compound, symmetry, system, theory, calculated band gap E_g [eV], lab value
ScAl3N4, Pm-3m, "+3% uniaxial strain along [110], other dimensions held", GW (G₀W₀@PBE), 3.28, -
Li2TaNbO6, Amm2, +4.5% biaxial strain in the (100) plane, GW (G₀W₀@PBEsol), 5.85, -
BiCl3, -, "nanosheet, +0.8% uniaxial strain in its plane, at right angles to a shortest lattice vector", HSE06, 4.29, -
MnPtAgSn, F-43m, -, PBEsol, 0.00, -
ZrWCB, R3m, -, rev-vdW-DF2, 0.00, -
RbCdF3, Pm-3m, -, LDA (VWN), 2.83, -
ordered Cd0.5Zn0.5Te, Pmn21, +1% biaxial strain in the (001) plane, HSE06@PBE, 1.59, -
SrCdF4, P4/mmm, -, HSE06, 6.24, -
YInAl2As4, P4/mmm, -, RPBE, 0.00, -
ordered ZnS0.4Se0.6, I-4m2, +1.5% biaxial strain in the (100) plane, HSE06, 2.37, "ZnS0.4Se0.6 (alloy, F-43m): band gap 2.83 eV (film, optical transmittance)"
InS, P63mc, -, HSE06, 1.61, "InS (orthorhombic, Pnnm): band gap 1.9 eV"
ordered ZnS0.5Se0.5, P3m1, -, LDA, 1.63, -